Formula & Space group & System & Functional & Result & measured \\
\hline
zirconium zinc nitride Zr$_{2}$ZnN & Cmcm, orthorhombic & (0 1 0) surface plane & r²SCAN & vacuum work function 4.67 eV & - \\
SrCaMg(BO$_{3}$)$_{2}$ & Cm, monoclinic & - & HSE & calculated smallest direct gap 6.33 eV; ρ 3.73 g/cm3; decomposition energy (negative if stable) 16 meV/atom & - \\
Mg2CdS3 & Cmc21 & - & a hybrid's calculation of manganese's light (HSE06 ΔSCF on r²SCAN+U's structure, scaled to measurement) & Mn²⁺ emission energy 2.199 eV & - \\
SrBi2O6 & P-31m & - & an optimally tuned hybrid (PBE-based) & tuned short-range Hartree–Fock exchange fraction 19.8 %; position variance ⟨r²⟩ − ⟨r⟩² of the tuning Wannier function 0.96 Å² & - \\
Y$_{2}$O$_{2}$(O$_{2}$) & C2/m, monoclinic & - & a search for hops corrected in HSE06 (with a learned potential, which alone relaxed some or all structures) & 3D migration barrier of interstitial H (HSE06) 1.169 eV & - \\
La$_{4}$Sc$_{4}$CO$_{10}$ & C2/m, monoclinic & - & r²SCAN & formation enthalpy -3.32 eV per atom & - \\
rock-salt CrN & Fm$\bar{3}$m, cubic & - & r²SCAN+U & bulk modulus 270 GPa & bulk modulus 257 GPa (powder, 300 K, synchrotron X-ray diffraction in a large-volume press) \\
cadmium bismuth antimonide Cd$_{3}$Bi$_{4}$Sb$_{2}$ & P$\bar{1}$, triclinic & (1 0 1) surface plane & r²SCAN+rVV10 & surface energy γ 0.50 J/m2 & - \\
intermetallic Mn$_{2}$FeAl$_{3}$ & P4/mmm, tetragonal & - & r²SCAN & G 79 GPa; modulus of elasticity 195 GPa & - \\
lithium strontium tin telluride Li$_{2}$SrSnTe$_{4}$ & I$\bar{4}$2m, tetragonal & - & r²SCAN+rVV10 & magnetization M 0.00 μB/atom & - \\
Sc3Cu2Ga & P-3m1 & (11-21) surface & r²SCAN+rVV10 & surface energy γ 1.74 J/m2 & - \\
Y$_{2}$CdS$_{4}$ thiospinel & - & - & r²SCAN & bulk modulus 68 GPa & - \\
PrFeCo4 & P-6m2 & - & r²SCAN & ρ 8.15 g/cm3; decomposition energy (negative if stable) 75 meV/atom; DOS at E$_{F}$ 0.67 per eV per atom & - \\
HgZn3O4 & Pmn21 & N on O's site & r²SCAN, against HSE06's band edges & defect donor level below the conduction band edge 0.79 eV; acceptor ionisation energy (E$_{A}$ − E$_{V}$) 1.07 eV; depth of the defect's deepest level from the nearer band edge 0.44 eV & - \\
intermetallic Fe$_{2}$CoAl$_{4}$ & I4/mmm, tetragonal & - & r²SCAN & bulk modulus 113 GPa & - \\
palladium zinc phosphide Pd$_{20}$Zn$_{3}$P$_{6}$ & Fm$\bar{3}$m, cubic & - & r²SCAN & bulk modulus 169 GPa & - \\